formula & space group & experiment & functional & formation energy from the elements [eV/atom] \\
\hline
Y3SnC & Pm-3m & - & optB86b-vdW & -0.7 \\
In$_{2}$ZnCu$_{2}$S$_{5}$ & C222, #21 & - & HSE06+D3 & -0.7 \\
CaBaTe$_{4}$ & P4/nbm, #125 & - & HSE & -1.3 \\
Ag2InBSe4 & I-4 & - & HSE & -0.3 \\
W$_{3}$As$_{2}$O$_{12}$ & P2$_{1}$/c, #14 & - & HSE & -1.7 \\
potassium metaborate & R$\bar{3}$c, #167 & formation enthalpy -981.6 kJ/mol (298.15 K) & r²SCAN & -2.5 \\
CsHgTl & Pnma & - & r²SCAN & -0.2 \\
Hg2ZnSe3 & Imm2 & - & r²SCAN & -0.4 \\
Ca$_{4}$SiN$_{4}$ & P2$_{1}$/c, #14 & - & r²SCAN & -1.3 \\
Al$_{6}$Sr$_{2}$O$_{11}$ & Pnnm, #58 & - & PBE0 & -3.2 \\
Sb$_{2}$OSe$_{2}$ & P4/nmm, #129 & - & rev-vdW-DF2 & -0.6 \\
germanium(IV) selenide & I$\bar{4}$2d, #122 & GeSe2 (P21/c): formation enthalpy -102 kJ/mol (by combustion calorimetry in fluorine) & HSE & -0.3 \\